Computed values

Crystal, Space group, System, measured, Method, Remark, Result
GeSiC, Imm2, "+3% uniaxial deformation along [100], cell otherwise fixed", -, r²SCAN, -, "density of states within about 0.2 eV of the Fermi energy 0.017 states/eV per atom; strain energy 11.24 meV per atom; σ (uniaxial, tension positive) 8.281 GPa"
Ba-Ca-Cd compound BaCa₄Cd, P4/mmm, -, -, r²SCAN+D3(BJ)+SOC, -, calculated band-gap energy 0.00 eV
ordered TaW₀.₅Mo₀.₅, F4̄3m, -, -, TPSS, -, volume per atom 16.6 Å³ per atom
MnSb2O6, P-31m, -, "MnSb2O6 (trigonal chiral P321): ordered moment 4.6 μB (for Mn, 2.6 K, neutron powder diffraction)", HSE06, -, maximum local spin moment 4.552 μB
aluminum nitride, P4₂/mnm, -, -, MACE-MPA-0 (machine-learned potential), -, max. Γ phonon freq. (computed cell) 825.5 cm^-1
cadmium titanium oxide (Cd₆TiO₈), Fm3̄m, -, -, DSH, -, calculated band-gap energy 2.36 eV
Mo-Ru-Al compound MoRu₄Al₃, P4/mmm, -, -, PBEsol, without LO-TO splitting, highest-frequency Γ mode without LO–TO splitting 373 cm^-1
L12 ZrPt3, Pm-3m, -, volume 15.88 Å³/atom (diffraction), revTPSS, -, volume per atom 16.0 Å³ per atom
Sn₂Ir₃Ti₃Li₃Si, Imm2, -, -, r²SCAN, -, static relative permittivity 30.1
CaB2HfO6, R-3c, "-3.6% biaxial strain in the (0001) plane, other dimensions held", -, r²SCAN+SOC, -, strain energy 33.88 meV per atom; mean in-plane stress (negative in compression) -14.45 GPa
Sr-Ag-Ga compound SrAg₂Ga, R3̄m, [11̄00] axis strained uniaxially by +0.8%, -, r²SCAN, -, lattice parameter c 16.04 Å; density 6.327 g/cm^3; average distance from each atom to its closest neighbor 2.823 Å; minimum distance from Ga to its nearest neighbors 2.698 Å; longest Ga–X distance (X = first-shell neighbor) 2.722 Å; mean ε_trans -0.236 %
strontium rhodium silicide (SrRhSi), P4/nmm, -, -, r²SCAN+rVV10, -, density of states within about 0.2 eV of the Fermi energy 0.451 states/eV per atom
Zr-Pt-Zn compound ZrPtZn, Cmcm, -, -, HSE06, -, lowest zone-center optical phonon frequency (negative if imaginary) 69.29 cm^-1
ZrSi₃Ge₄, R3m, -, -, r²SCAN, -, hole effective mass (harmonic mean over directions) 0.244 m_e
Cu2GaAlSe4, I-4, -, "CuAl0.5Ga0.5Se2 (alloy): band gap 2.21 eV (single crystal, 10 K, from A exciton series, wavelength-modulated reflectivity)", rMS-RPBEl, -, calculated band-gap energy 0.68 eV
Y2Rh3Cu, R-3m, -, -, PBEsol, -, intrinsic resistivity at 300 K 27.5 μΩ·cm